Computed values

| Formula | Space group | Case | measured | Theory | Remark | Result |
|---|---|---|---|---|---|---|
| trigonal YGa₄BN₆ | P3m1 | - | - | DFT (PBEsol) | - | calculated VBM–CBM gap 1.57 eV |
| Cs5H4F | R-3m | - | - | DFT (PBEsol) | - | E_form -0.69 eV atom⁻¹ |
| cubic strontium indium tantalum oxide (Sr₂InTaO₆) | Fm3̄m | keeping the Sr₂FeTaO₆ lattice | - | HSE06 hybrid DFT | - | softest optical mode frequency at q = 0 (negative if unstable) -203.6 cm^-1 |
| triclinic Ca₄HfGe₃O₁₂ | P1̄ | - | - | DFT (PBEsol) | - | mean atomic volume 11.0 Å³/atom |
| Na2HfF6 | P-31m | - | - | DFT (PBEsol) | - | me* 0.57 mₑ |
| monoclinic PbMgZn₂Se₂Te₂ | Cm | keeping the PbZn₂CdSe₂Te₂ lattice | - | DFT (PBEsol) | - | softest optical mode frequency at q = 0 (negative if unstable) 40.35 cm^-1 |
| tetragonal Y-Cu-Zn compound Y₂CuZn | P4/mmm | - | - | MACE-MPA-0 (machine-learned potential) | - | c44 41.60 GPa; Hill-averaged Poisson ratio 0.280; vL (polycrystal) 4.349 km/s; speed of sound (shear waves, polycrystal) 2.405 km/s; Debye temperature (elastic) 284.1 K |
| RbGeSbBr6 | P312 | +2% uniaxial strain along [0001] | - | r2SCAN meta-GGA | - | average transverse strain -0.484 % |
| cubic Mg-Hf-In compound MgHf₂In | Fm3̄m | - | - | r²SCAN-L | - | E_form 0.05 eV atom⁻¹ |
| rhombohedral HgSc₄As₄Se | R3m | +3% strain along the [112̄0] axis, no transverse cell relaxation | - | HSE06 hybrid DFT | - | average nearest-neighbor distance ⟨dNN⟩ 2.630 angstrom; minimum first-shell distance around Se 2.585 angstrom; maximum distance from Se to its first-shell neighbors 2.795 angstrom |
| tetragonal Pd-Au-Zn compound Pd₂AuZn₃ | P4/mmm | +1% equibiaxial strain in (001) | - | DFT (PBEsol) | without LO-TO splitting | maximum zone-center phonon frequency (no LO-TO splitting) 203 cm^-1 |
| triclinic Ag₂Hg₂Sc₂TeS₅ | P1 | - | - | r2SCAN meta-GGA | - | E_form -0.88 eV atom⁻¹ |
| KLiMgS2 | I-4m2 | - | - | DFT (PBEsol) | - | softest optical mode frequency at q = 0 (negative if unstable) 63.05 cm^-1; orientationally averaged electronic relative permittivity εr,∞ 3.836; n∞ (orientational average) 1.958; ne − no -0.079 |
| orthorhombic Y-Ni-Ga compound Y₂Ni₂Ga | Immm | -1.5% equibiaxial strain in (001) | - | DFT (PBEsol) | - | D(E) averaged from about 0.2 eV below to about 0.2 eV above EF 0.754 states/eV per atom; elastic strain energy 3.864 meV atom⁻¹; average in-plane normal stress (+ tensile, − compressive) -2.290 GPa |
| Hf5Ga2C3 | R-3m | - | - | r2SCAN meta-GGA | - | softest optical mode frequency at q = 0 (negative if unstable) 48.66 cm^-1 |
| orthorhombic Y-Co-Ga compound YCoGa₂ | Cmcm | - | - | MACE-MPA-0 (machine-learned potential) | - | softest optical mode frequency at q = 0 (negative if unstable) 91.04 cm^-1 |
| rhombohedral Ge₂Si₇C | R3m | - | - | DFT-LDA | - | calculated VBM–CBM gap 0.00 eV |
| orthorhombic InAl₃P₃As | Pmm2 | - | - | r2SCAN meta-GGA | - | maximum distance from P to its first-shell neighbors 2.533 angstrom |
| orthorhombic LiFeSeS | I2₁2₁2₁ | - | - | DFT (PBEsol) | not the ground state; doubtful | mean atomic volume 18.9 Å³/atom |
| orthorhombic BeHF | I2₁2₁2₁ | -2% equibiaxial strain in (100) | - | r2SCAN meta-GGA | - | lattice constant a 4.061 angstrom; cell parameter along the b axis 4.420 angstrom; lattice constant c 6.663 angstrom; mass density 1.612 g/cm3; average nearest-neighbor distance ⟨dNN⟩ 1.471 angstrom; minimum first-shell distance around F 1.544 angstrom |
| D022 VPd₃ | I4/mmm | -2% equibiaxial strain in (001) | - | MEAM (force field) | without LO-TO splitting | maximum zone-center phonon frequency (no LO-TO splitting) 265 cm^-1 |
| hexagonal Cr₂CSn | P6₃/mmc | keeping the V₂CSn lattice | - | MS1 | - | net spin moment 0.75 μB/atom |
| Ca2In2S5 | P-3m1 | - | - | r²SCAN+D3(BJ)-ATM | without LO-TO splitting | maximum zone-center phonon frequency (no LO-TO splitting) 421 cm^-1 |
| rocksalt ZrC | Fm3̄m | - | volume 12.98 Å³/atom (298 K, diffraction) | PET-MAD-S 1.6 (machine-learned potential) | - | mean atomic volume 13.2 Å³/atom |
| orthorhombic Fe-Pd-Cu compound FePd₂Cu | Fmmm | - | - | r2SCAN meta-GGA | - | net spin moment 0.98 μB/atom |
| trigonal Hf₂Pt₂Se₇Te | P3m1 | at a pressure of 8 GPa | - | rVV10 | - | mean atomic volume 21.6 Å³/atom |
| SrPb2Bi | P4/mmm | +1.6% biaxial strain in the (110) plane | - | OFR2 | - | mean atomic volume 31.4 Å³/atom |
| Be4SO3 | Amm2 | -1% biaxial strain in the (001) plane | - | r²SCAN+D3(BJ) | - | mean atomic volume 8.6 Å³/atom |
| cubic indium niobium fluoride (InNbF₆) | Fm3̄m | - | - | HSE06 hybrid DFT | - | lattice constant a 9.421 angstrom; mass density 2.555 g/cm3; average nearest-neighbor distance ⟨dNN⟩ 2.012 angstrom |
| tetragonal V-Pd-Cu compound V₂PdCu | P4/mmm | keeping the V₂NiCu lattice | - | SG4 | - | D(E) averaged from about 0.2 eV below to about 0.2 eV above EF 0.950 states/eV per atom; avg. Fermi velocity vF 3.669 10⁵ m/s |
| cinnabar-type HgO | - | - | - | HSE06+D3(BJ) | - | calculated min. direct gap 2.856 eV |
| Mg6LaSc | P4/mmm | - | - | r²SCAN-L | - | mean atomic volume 23.9 Å³/atom |